First-principles data

crystal  space group  system  theory  remark  result  lab value
K2AuAgS2  C2/m  -  r2SCAN+D3(BJ)  -  volume per atom 29.3 Å³ per atom  -
orthorhombic GaGe$_{3}$Ti$_{2}$  Amm2, no. 38  +2.4% biaxial strain parallel to (001), zero out-of-plane strain  PET-OMAD-S (machine-learned potential)  -  E$_{strained}$ − E$_{unstrained}$ 16.22 meV atom⁻¹; mean in-plane normal stress in the tension-positive convention 6.529 GPa  -
cubic Ca$_{3}$SiO$_{5}$ (tricalcium silicate)  P-43m, no. 215  -  HSE06  -  bulk modulus B 109 GPa  -
hexagonal Ag$_{2}$CdPt  P-6m2, no. 187  -  HSE06  -  DOS within ~0.2 eV of E$_{F}$ 0.277 states/eV per atom; Fermi velocity averaged over the Fermi surface 10.14 10⁵ m/s  -
hexagonal BrF$_{2}$Na  P6$_{3}$/mmc, no. 194  -  r²SCAN  -  lowest Γ-point phonon frequency excluding acoustic modes (imaginary reported as negative) -42.87 cm^-1; relative permittivity ε$_{r}$ (electronic contribution, averaged over directions) 2.361; isotropically averaged refractive index n(λ → ∞) 1.537  -
orthorhombic BeBr$_{2}$ClCs  Cmc2$_{1}$, no. 36  -  PET-OMAD-S (machine-learned potential)  -  E$_{f}$ -1.59 eV/atom  -
rhombohedral PtTe  R-3m, no. 166  (0001) biaxial strain, ε = +0.8%  r2SCAN+D3(BJ)  without LO-TO splitting  highest optical phonon frequency at Γ 176 cm^-1  PtTe (R-3m): highest zone-centre phonon = 185.1 cm⁻¹ (film, Raman)
L21 AlNi$_{2}$Ta  -  lattice fixed to that of HfNi$_{2}$Al  PBEsol  -  DOS within ~0.2 eV of E$_{F}$ 0.618 states/eV per atom; Fermi velocity averaged over the Fermi surface 3.406 10⁵ m/s; maximum spin magnetic moment on a single atom 0.000 μB; intraband plasma frequency ω$_{p}$ (isotropic average) 4.004 eV; mean ρ$_{0}$ × λ over crystal directions 12.25 10⁻¹⁶ Ω m²  -